Computed values

| compound | symmetry | case | method | remark | result | lab value |
|---|---|---|---|---|---|---|
| rhombohedral ZnCu2AgSc4 | R-3m | neutral zinc vacancy defect (VZn), 32-atom simulation cell | r²SCAN | - | mean radial shift ⟨Δr⟩ of the defect's first neighbours (negative if inward) -0.061 angstrom; largest displacement of a host atom 0.081 angstrom | - |
| AgF2 | I4/mcm | - | r²SCAN+rVV10 | doubtful: the gap is so narrow that the bands may be crossed or inverted | calculated direct band gap 0.207 eV | AgF2 (alpha-AgF2, Pbca): band gap 2.2 eV (ceramic, spectroscopic ellipsometry) |
| orthorhombic Rh2AgSc3Ge3 | Amm2 | - | r²SCAN+SOC | - | average DOS within approximately ±0.4 eV of the Fermi level 0.483 states/eV per atom | - |
| tetragonal Nb2HfSi2 | P4/mbm | (100) surface, t_film = 6.8 Å | LDA | - | vacuum work function 4.35 eV | - |
| tetragonal HgRb2O2 | I4/mmm | fluorine substitutional on oxygen (FO), 1 out of 18 | HISS | - | calculated widest gap in the density of states around E_F 2.961 eV; calculated highest occupied to lowest unoccupied eigenvalue gap 2.961 eV; cell spin magnetic moment 1 Bohr magnetons; maximum site-projected spin moment 0.573 Bohr magnetons | - |
| cubic copper germanide (Cu3Ge) | Pm-3m | - | PBEsol | - | volume per atom 12.3 Å^3/atom | - |
| cubic Al2Np | Fd-3m | strontium substitutional on neptunium (SrNp), 12.5% Sr doping | PBEsol+SOC | - | average DOS within approximately ±0.4 eV of the Fermi level 1.627 states/eV per atom; cell spin magnetic moment 25.67 Bohr magnetons; maximum site-projected spin moment 3.408 Bohr magnetons; max. abs. orbital moment on a single atom 2.959 Bohr magnetons | - |
| tetragonal Sn3Nb4 | I4/mmm | - | r²SCAN | - | lattice parameter a 3.605 angstrom; length of lattice vector c 21.13 angstrom; crystallographic density D_x 8.799 g/cm3; mean nearest-neighbour (NN) spacing 2.928 angstrom; minimum interatomic distance 2.920 angstrom | - |
| monoclinic TiHf3Mg2O10 | Cm | - | r²SCAN | - | volume per atom 12.7 Å^3/atom | - |
| tetragonal Ga2Ti2Hf | P4/mbm | (100) surface, t_film = 10.8 Å | PBEsol | - | calculated band gap 0.00 eV | - |
| triclinic GaAl3Se2S2Te2 | P1 | - | SevenNet-0 (machine-learned potential) | - | E_form -0.78 eV atom⁻¹ | - |
| Ba3CaMg | Cmcm | (001) surface, 9.3 Å film | SCAN+rVV10 | - | average DOS within approximately ±0.2 eV of the Fermi level 1.543 states/eV per atom | - |
| TaRuPt4 | F-43m | - | MACE-MPA-0 (machine-learned potential) | - | E_form -0.01 eV atom⁻¹ | - |
| Ca3Zn4 | Immm | - | r²SCAN | - | lattice parameter a 4.023 angstrom; unit-cell edge length b 4.400 angstrom; length of lattice vector c 19.20 angstrom; crystallographic density D_x 3.731 g/cm3; mean nearest-neighbour (NN) spacing 2.793 angstrom; minimum interatomic distance 2.509 angstrom | - |
| Rh3NiGa2 | P-3m1 | (11-20) surface, 6.3 Å film | PBEsol | doubtful | average DOS within approximately ±0.2 eV of the Fermi level 1.067 states/eV per atom | - |
| Pb3Mn3P2TeO14 | P321 | neutral Pb vacancy, 46-atom cell | PBEsol | not the ground state | cell spin magnetic moment 28 Bohr magnetons; maximum site-projected spin moment 4.062 Bohr magnetons | - |
| monoclinic Al6Cu2AgNi | Cm | (010) surface, t_film = 4.1 Å | HSE06 | doubtful | average DOS within approximately ±0.2 eV of the Fermi level 0.314 states/eV per atom | - |
| monoclinic Ti2ZrHfSe8 | C2/m | two-dimensional (2D) nanosheet, 1-layer | rev-vdW-DF2 | doubtful: it includes the strain energy of another functional's geometry | E_form -1.17 eV atom⁻¹ | - |
| Al2Se3 | I41md | - | mBJ | - | calculated band gap 3.57 eV | Al2Se3 (defect wurtzite, P63mc): band gap 3.1 eV (300 K) |
| monoclinic bismuth pyrotitanate (Bi2Ti2O7) | C2/m | (110) surface, t_film = 16.7 Å | r²SCAN+D3(BJ) | - | ionisation energy 6.44 eV | - |
| rhombohedral Bi2BaLi4 | R-3m | (10-11) surface, t_film = 12.4 Å | HSE06 | - | specific surface energy 0.41 J m⁻² | - |
| Na4Ag2PSb | Amm2 | neutral Sb vacancy, 32-atom cell, from the pure elements | vdW-DF3-opt1 | doubtful: it includes the strain energy of another functional's geometry | ΔE_f 2.43 eV | - |
| orthorhombic GaInPSb | Pmm2 | neutral gallium vacancy defect (VGa) (next to 2 P and 2 Sb), 32-atom host supercell, chemical potentials taken from the elemental phases | r²SCAN | doubtful | ΔE_f 2.54 eV | - |
| cubic antiperovskite Na3TeH | - | - | HSE06 | - | calculated widest gap in the density of states around E_F 3.510 eV; calculated highest occupied to lowest unoccupied eigenvalue gap 3.510 eV | - |